HSE06 predicts that the (010) surface of TlCdSb in Pnma (4.9 Å film) has a calculated smallest direct gap of 0.885 eV.
r2SCAN+rVV10+SOC predicts that the (110) surface of TaPtZn2 in P4mm (6.0 Å film) has a surface energy of 2.13 J/m².
r2SCAN gives the (0 0 1) facet of TaVB3 in Cmcm, orthorhombic (7.6 Å slab) a work function of 4.56 eV.
r2SCAN+rVV10 predicts that MnNiSTe in R3m, rhombohedral has a lattice constant a of 3.900 Å, a lattice constant c of 18.62 Å, a density of 5.551 g/cm³, a mean distance to the nearest neighbour of 2.326 Å and a mean spacing of the layers of 6.207 Å.
HSE06 predicts that Ru3Ga2Al in Cmmm, orthorhombic has a density of states within about 0.2 eV of the Fermi level of 0.678 states/eV per atom.
GW (G0W0@r2SCAN) predicts that a Cd-on-Li substitution in antifluorite lithium oxide (3.85% Cd substitution) (remark: doubtful: the cells may differ in a second way, such as a distortion that only some of them made, so their differences needn't come from the stated change) has a calculated widest gap near the Fermi level of 2.776 eV and a calculated gap between filled and empty levels of 1.911 eV. When undoped Li2O (Fm-3m) is measured, the band gap is 8.0 eV.
PBEsol predicts that BaIrO3 in P63mc has a formation energy of -1.70 eV per atom.
r2SCAN predicts that a neutral N interstitial defect in Sc5BiTe4 in Immm, orthorhombic (30-atom cell, chemical potentials of the pure elements) has a formation energy of -1.93 eV.
r2SCAN predicts that a Zn-on-Au substitution in La6AuGa in C2/m, monoclinic (1 out of 4) has a substitution energy of 0.95 eV.
r2SCAN+D3(BJ)-ATM gives La2ScTe2S2 in I4/mmm, tetragonal a volume of 27.2 Å³ per atom.
PBEsol predicts that CoAu8 in I4/mmm, tetragonal (remark: not the ground state; doubtful) has a density of states within about 0.2 eV of the Fermi level of 0.840 states/eV per atom, a spin polarisation near the Fermi level of -68.73 % and a largest spin moment on one atom of 1.798 μB.
HSE06 gives the (1 1 0) facet of TiRuIrAl in F-43m, cubic (8.5 Å slab) a work function of 4.49 eV.
LDA predicts that an I-on-Te substitution (site 1 of 2) in Sc4AsTe3 in I4/mmm, tetragonal (1 out of 12) has a density of states within about 0.4 eV of the Fermi level of 0.682 states/eV per atom.
PBEsol gives a Br-on-S substitution (next to 1 Hf and 2 Zr) in a sheet of HfZrTaS6 (1 out of 18) (remark: doubtful: this method may have relaxed the cell to another structure than the given one) a work function of 5.08 eV.
optB88-vdW gives ordered PbSe0.5Te0.5 in Pm, monoclinic a calculated widest gap near the Fermi level of 0.753 eV and a calculated gap between filled and empty levels of 0.753 eV. Experiment gives PbSe0.5Te0.5 (alloy, Fm-3m) a band gap of 0.3 eV (300 K, optical gap).
r2SCAN gives Co2NiPtB4 in Cm, monoclinic a density of 10.11 g/cm³, a mean distance to the nearest neighbour of 1.949 Å, a lattice constant a of 7.346 Å, a lattice constant b of 3.046 Å, a lattice constant c of 6.090 Å and a β of the conventional cell of 90.16 °.